DFT-PBEsol gives Sr2ZrPbO6 (Pm) (remark: without LO-TO splitting) a highest phonon wavenumber at q = 0 (without LO–TO splitting) of 732 1/cm.

MACE-MPA-0 (machine-learned potential) gives Ca3AgGa2 (P4/mmm) a Voigt–Reuss–Hill shear modulus of 24.15 GPa, a Hill Young's modulus E_H of 58.51 GPa, a C11 of 58.65 GPa, a C12 of 20.28 GPa, a C13 of 23.01 GPa and a C33 of 53.93 GPa.

rVV10 gives MgMoSe4 (C2/c) (+3% biaxial strain parallel to (010)) (remark: without LO-TO splitting) a highest phonon wavenumber at q = 0 (without LO–TO splitting) of 312 1/cm.

DFT-PBEsol predicts that Ga5NP4 (I-4) has a K_0 of 98 GPa.

Measurements on Co2MnGa (Fm-3m) find an ordered moment of 3 μB (L21, for Mn). HISS predicts that Heusler Co2MnGa has a density of states within about 0.2 eV of the Fermi energy of 0.216 states/eV per atom, a spin polarization around the Fermi energy of 3.91 % and a largest on-site spin moment of 4.205 μ_B.

GW (G0W0 from HSE06) predicts that KLi2F3 (Immm) has a calculated electronic band gap of 11.86 eV.

DFT-HSE06 predicts that indium phosphate (InPO4) (F-43m) has a lowest ω_opt(Γ) (< 0 if imaginary) of -114.8 1/cm.

PET-OMAD-S (machine-learned potential) gives ordered Al0.75In0.25N (P-43m) an atomic volume of 11.6 Å³ per atom.

DFT-r2SCAN predicts that K3H3BrCl2I3 (P1) has an ω_max(Γ) of the simulation cell of 2115 1/cm and an enthalpy of mixing ΔH_mix from the Pm end members KHClI and KHBrI of 0.090 meV atom⁻¹.

DFT-r2SCAN gives ordered In0.2Ga0.8P0.6As0.4 (I-4m2) a ΔE_f of -0.45 eV per atom.

When unstrained Ba2LaRuO6 (P-1) is measured, the volume is 15.59 Å³/atom (diffraction). DFT-HSE06 gives Ba2LaRuO6 (R-3) (+0.75% biaxial strain parallel to (0001)) (remark: not the ground state) an atomic volume of 15.6 Å³ per atom.

PET-MAD-S 1.6 (machine-learned potential) predicts that Fr2AsOCl4F (I4mm) (-2.4% uniaxial strain along [001]) has an atomic volume of 27.4 Å³ per atom.

DFT-PBEsol gives Sc2InN3 (Pmmm) (remark: without LO-TO splitting) a highest phonon wavenumber at q = 0 (without LO–TO splitting) of 613 1/cm.

DFT-PBEsol gives MgZn4STe4 (I-4) a static ε_r of 10.7.

DFT-PBEsol gives B1 indium monoselenide a density of states within about 0.2 eV of the Fermi energy of 0.482 states/eV per atom and a mean magnitude of the group velocity on the Fermi surface of 8.800 10⁵ m/s.

DFT-r2SCAN predicts that VGaF6 (R-3) (+2.25% biaxial strain parallel to (0001)) has a lowest ω_opt(Γ) (< 0 if imaginary) of 119.3 1/cm.

HLE16 gives YGa3Al2N6 (P-4m2) a m_h* (harmonic average over directions) of 1.243 mₑ.

r²SCAN+D3(BJ) predicts that MoSTe (Cm) (+1.5% axial strain in the [010] direction) has a lowest ω_opt(Γ) (< 0 if imaginary) of 81.65 1/cm.

DFT-PBEsol gives Ac2SeSBr2 (P-4m2) an ω_max(Γ) of the simulation cell of 232.8 1/cm and an enthalpy of mixing ΔH_mix from the P4/nmm end members AcSBr and AcSeBr of 11.03 meV atom⁻¹.

In experiments on LiPN2 (I-42d), a = 4.575, c = 7.118 Å. DFT-PBEsol predicts that chalcopyrite-type LiPN2 has a lattice parameter a of 4.532 Å, a unit cell dimension c of 7.244 Å, a calculated density of 2.943 g/cc and a mean nearest-neighbor separation of 1.753 Å.

DFT-PBEsol gives NaGeAs (P63mc) (remark: doubtful: the gap is so narrow that the bands may be inverted) a m_h* (harmonic average over directions) of 0.358 mₑ.

DFT-HSE06 gives RbZnP (P63/mmc) a calculated electronic band gap of 1.45 eV.

rev-vdW-DF2 predicts that HgSnSe (Cmme) has an atomic volume of 27.2 Å³ per atom.

DFT-PBEsol predicts that HfRhPdCu (Pmmm) (remark: without LO-TO splitting) has a highest phonon wavenumber at q = 0 (without LO–TO splitting) of 220 1/cm.